Calculated properties

At the GGA-PBE level, ordered W0.5Mo0.5 (R-3m, no. 166) shows a D_calc of 14.20 g/cm^3, an average nearest-neighbor distance of 2.723 Å, an a-axis lattice constant of 2.997 Å, a lattice parameter c of 12.62 Å and a shortest W–X distance (X any atom) of 2.723 Å.

At the PET-OMat-S (machine-learned potential) level, Al3Fe3Te4O4 (R3m, no. 160) (remark: without LO-TO splitting) shows a highest-frequency Γ mode without LO–TO splitting of 762 1/cm.

According to GGA-PBEsol, AlSc2N3 (P-3m1, no. 164) (+2.4% uniaxial deformation along [0001], cell otherwise fixed) has an electron effective mass of 0.31 m0.

According to r²SCAN, CrHf3N4 (Pm-3m, no. 221) has a bulk modulus of 270 GPa.

At the GW (G0W0 from PBE) level, InF3 (Pm-3m) (-2% biaxial strain in the (110) plane) shows a theoretical Eg^dir of 7.771 eV. In experiments on unstrained InF3 (R-3c), the band gap is 8.2 eV.

At the SevenNet-0+D3(BJ) (machine-learned potential) level, M'-YTaO4 (P2/c) (at 15 GPa) shows a volume per atom of 11.4 Å³/atom. Measurements on YTaO4 (P2/c) at ambient pressure find a volume of 12.21 Å³/atom (diffraction).

At the PET-OMat-S (machine-learned potential) level, delta′-Ti2N (biaxial ε∥ = +1.5%, (001) plane) shows an E_strain of 7.851 meV per atom and an average in-plane normal stress (+ tensile, − compressive) of 6.246 GPa.

At the PBE+D3(BJ) level, Ga8TeSe7 (P3m1) (-2.4% biaxial strain in the (0001) plane) shows an a-axis lattice constant of 3.728 Å, a lattice parameter c of 32.47 Å, a D_calc of 5.262 g/cm^3, an average nearest-neighbor distance of 2.466 Å, a d_min(Te–first shell) of 2.593 Å and a longest Te bond length in the first coordination shell of 2.593 Å.

At the PET-OMat-S (machine-learned potential) level, ordered Ga0.5Al0.5As (P3m1, no. 156) (biaxial ε∥ = -1.6%, (0001) plane) shows a wavenumber of the lowest-lying optical phonon at the Brillouin zone centre (negative if imaginary) of 61.33 1/cm.

At the r²SCAN level, CdZn3S3Se (Cm) (+1.6% biaxial strain in the (001) plane) shows a wavenumber of the lowest-lying optical phonon at the Brillouin zone centre (negative if imaginary) of 53.90 1/cm, an average high-frequency dielectric constant of 5.641 and a polarization-averaged long-wavelength refractive index of 2.375.

According to LDA, Ta4Ge3C (P-43m, no. 215) has a volume per atom of 20.3 Å³/atom.

At the r²SCAN level, Al4Cu3Ag3La2 (Amm2, no. 38) (+0.8% [010] uniaxial strain) shows a longest Ag bond length in the first coordination shell of 3.241 Å and an avg. transverse strain εT of -0.226 %.

At the r²SCAN level, NbTaO5 (Pm, no. 6) (remark: doubtful) shows an orientationally averaged effective hole mass (harmonic average) of 2.204 m0.

According to GGA-PBE, Fe7Cr4Nb6C5 (C2/m, no. 12) has a volume per atom of 11.5 Å³/atom.

According to r²SCAN, ordered GeS0.4Se0.6 (C2/m, no. 12) has a d_min(S–first shell) of 2.698 Å and a longest S bond length in the first coordination shell of 2.750 Å.

According to TPSS, NiCoO4 (Amm2, no. 38) has a density of electronic states g(E) within roughly 0.2 eV on either side of the Fermi level of 0.589 states/eV per atom.